Within MACE-MPA-0+D3(BJ) (machine-learned potential), BaLaGaO4 in I4mm (-1.5% uniaxial strain along [001]) is found to have a volume of 14.2 Å³ per atom. Experimentally, unstrained BaLaGaO4 (P212121) has a volume of 15.42 Å³/atom (diffraction).

Cr2OSI2 in Pmm2 was studied in rev-vdW-DF2, where its energy of formation equals -0.89 eV per atom.

FeIrLi2O4 in R-3m (at 1.5 GPa) was studied in PBE (remark: doubtful: the run may have ended in a false, metastable or unconverged electronic or spin state), where its density of states within about 0.2 eV of the Fermi level equals 0.966 states/eV per atom, its spin polarisation near the Fermi level equals 4.55 % and its largest spin moment on one atom equals 1.904 μB.

Within PBEsol, TlCu2Se2 in I4/mmm is found to have a lattice constant a of 3.782 Å, a lattice constant c of 14.13 Å, a density of 8.046 g/cm³ and a mean distance to the nearest neighbour of 2.618 Å. Experiment gives it a = 3.857, c = 14.038 Å.